Computed values

tetragonal La2Pt3Sn4Zn in P-4m2 (+3% biaxial strain in the (001) plane) was studied in PBEsol, where its density of states within about 0.2 eV of the Fermi energy equals 0.455 states/eV per atom and its average in-plane normal stress (+ tensile, − compressive) equals 2.412 GPa.
Within PBEsol, monoclinic KOTl in C2/m (-0.8% uniaxial strain along [100]) is found to have a direction-averaged hole mass mh (harmonic mean) of 1.534 m₀.
Within HSE06, trigonal Ba2GaO8Sc3 in P3 (on the lattice of Ba2Al3GaO8) is found to have a mean nearest-neighbour distance of 1.971 Å and a mean distance d_avg of the 4 nearest atoms from the Sc site of 1.901 Å.
Within HSE06+D3(BJ), trigonal Mo2NbS3Se3 in P3m1 (-0.5% uniaxial strain along [1-100]) is found to have a density of states within about 0.2 eV of the Fermi energy of 0.201 states/eV per atom.
Within HSE06, hexagonal GeNi7 in P-6m2 (+3.6% biaxial strain in the (0001) plane, other dimensions held) (remark: doubtful: the cell isn't fully relaxed) is found to have a calculated E_gap of 0.0 eV.
hexagonal AsC2Mn4Ni in P-6m2 was studied in PBEsol (remark: without LO-TO splitting), where its maximum zone-center phonon frequency (no LO-TO splitting) equals 635 cm-1.
Within vdW-DF2, tetragonal NNb2Zr in P4/nmm is found to have a formation energy per atom of -0.8 eV/atom.
Within HSE06, rhombohedral Al2As5B2Ga in R3m is found to have a calculated E_gap of 1.0 eV.
orthorhombic AgCsPdSe2 in Imm2 was studied in HSE06, where its electron effective mass equals 0.31 m₀.
orthorhombic AgAu in Pmma was studied in LDA, where its R at 589 nm equals 79.34 %, its refractive index at 589 nm equals 0.765, its k at 589 nm equals 3.421, its refractive index at 193 nm equals 1.108 and its k at 193 nm equals 1.304.
Within SCAN+rVV10, hexagonal AgY2 in P-62m (at 2 GPa) is found to have a density of states within about 0.2 eV of the Fermi energy of 0.638 states/eV per atom.
tetragonal AlCaPt2 in P4/mmm was studied in PBEsol, where its C33 equals 224.9 GPa, its C44 equals 62.31 GPa, its Voigt-Reuss-Hill Poisson ratio ν_VRH equals 0.325, its longitudinal acoustic velocity (polycrystalline average) equals 4.130 km s⁻¹, its polycrystalline transverse sound velocity equals 2.105 km s⁻¹ and its θD from the mean sound velocity equals 274.5 K.
monoclinic copper germanium selenide (Cu2GeSe3) in Cm was studied in r2SCAN, where its formation energy per atom equals -0.2 eV/atom. When Cu2GeSe3 (Cc) is measured, the formation enthalpy is -173.9 kJ/mol (powder, 298 K, EMF with a solid Cu+ electrolyte).
Within HISS, monoclinic C12H8AgN5O3 in C2 (at 4 GPa) is found to have a calculated minimum direct energy gap of 3.443 eV.
cubic AsBi3Rh4Ti4 in P-43m was studied in DD-PBE0, where its strong optical absorption onset E_onset at 10 μm⁻¹ equals 1.778 eV, its R at 589 nm equals 58.76 %, its refractive index at 589 nm equals 6.561, its k at 589 nm equals 2.542, its refractive index at 193 nm equals 1.179 and its k at 193 nm equals 2.428.
orthorhombic Al2SSe2 in Immm was studied in PET-OMat-S (machine-learned potential), where its G_VRH equals 42.18 GPa, its Hill Young's modulus EH equals 102.4 GPa, its Voigt-Reuss-Hill Poisson ratio ν_VRH equals 0.214, its longitudinal acoustic velocity (polycrystalline average) equals 5.389 km s⁻¹, its polycrystalline transverse sound velocity equals 3.250 km s⁻¹ and its θD from the mean sound velocity equals 392.3 K.
Within r²SCAN+D3(BJ), monoclinic C14H18Ag2Cl4N2 in C2/m (remark: doubtful) is found to have an electron effective mass of 1.44 m₀.
monoclinic O6Sb2Sn in C2/c was studied in r2SCAN (remark: doubtful: two programs disagree under PBEsol), where its minimum distance from O to its nearest neighbors equals 1.908 Å.
rhombohedral AsBiMg2O6 in R3 was studied in HSE06, where its atomic volume equals 11 A^3/atom.
Within HSE06, rhombohedral CdMg3O4 in R-3m (remark: doubtful: it includes the strain energy of another functional's geometry) is found to have a formation energy per atom of -2.4 eV/atom.
hexagonal Al3AuGe2In3 in P-62m (+1.2% biaxial strain in the (10-10) plane) was studied in r2SCAN, where its lattice constant c equals 4.311 Å, its crystallographic density Dx equals 6.990 g cm⁻³, its mean nearest-neighbour distance equals 2.737 Å, its minimum distance from In to its nearest neighbors equals 2.837 Å, its maximum first-shell bond length around indium equals 3.700 Å and its ε⊥ (normal to the (10-10) plane) equals -0.982 %.
Within SCAN+rVV10, monoclinic Al6Cu in C2/m is found to have an atomic volume of 15 A^3/atom.
hexagonal Cu6InSn in P-6m2 (on the lattice of Ag6InSn) was studied in r2SCAN, where its density of states within about 0.2 eV of the Fermi energy equals 0.360 states/eV per atom.
tetragonal AgAsBaO4 in P-42c was studied in r2SCAN, where its atomic volume equals 21 A^3/atom.
Ag2InBiI6 in R3 (on the lattice of K2InBiI6) was studied in PBEsol, where its mean nearest-neighbour distance equals 2.897 Å and its mean distance d_avg of the 6 nearest atoms from the Ag site equals 3.618 Å.
Within r2SCAN, SrCaPdNiAs4 in P1 (+0.5% uniaxial strain along [100]) is found to have an a of 6.325 Å, a b-axis lattice constant of 6.281 Å, a lattice constant c of 8.547 Å, a crystallographic density Dx of 5.998 g cm⁻³, a mean nearest-neighbour distance of 2.611 Å and a minimum distance from Ca to its nearest neighbors of 3.122 Å.
Within HISS, tetragonal CH4Bi2O in P-42_1m (at 3 GPa) is found to have a calculated E_gap of 0.0 eV.
Pb3Cd2S5 in I4/mmm (-1.5% biaxial strain in the (100) plane) was studied in r²SCAN+rVV10, where its calculated E_gap equals 0.7 eV.
hexagonal Na2NbS4V in P-6m2 was studied in SevenNet-l3i5 (machine-learned potential), where its formation energy per atom equals -1.1 eV/atom.
Within vdW-DF-cx, ZrTi3Si3Ge in Pm is found to have an atomic volume of 16 A^3/atom.
Within r2SCAN, orthorhombic AlAs4In5Sb2 in Pmm2 (+3.6% shear strain between [010] and [100]) is found to have a mean nearest-neighbour distance of 2.631 Å, a minimum distance from Al to its nearest neighbors of 2.536 Å and a maximum first-shell bond length around aluminum of 2.651 Å.
monoclinic F5H2NTe in P2_1 (at 1.5 GPa) was studied in rev-vdW-DF2, where its electron effective mass equals 0.85 m₀.